Computed values

Crystal  Space group  Functional  Remark  Result  measured
rhombohedral MoO2  R3m  rVV10  without LO-TO splitting  top optical phonon 690 cm-1  MoO2 (monoclinic, P21/c): highest zone-centre phonon = 740 cm⁻¹ (film, Raman spectroscopy)
rhombohedral SnPb3STe3  R3m  PET-MAD-S 1.6 (machine-learned potential)  -  elastic constant C44 37.51 GPa; Poisson's ratio (Hill average) 0.270; longitudinal speed of sound in a polycrystal 3.122 km/s; transverse speed of sound in a polycrystal 1.752 km/s; elastic Debye temperature 182.3 K  -
LuAuOS  Cmme  SevenNet-0 (machine-learned potential)  -  energy of formation -1.93 eV/atom  -
monoclinic CsGeFBr2  P21/m  PBEsol  -  volume 28.9 Å³/atom  -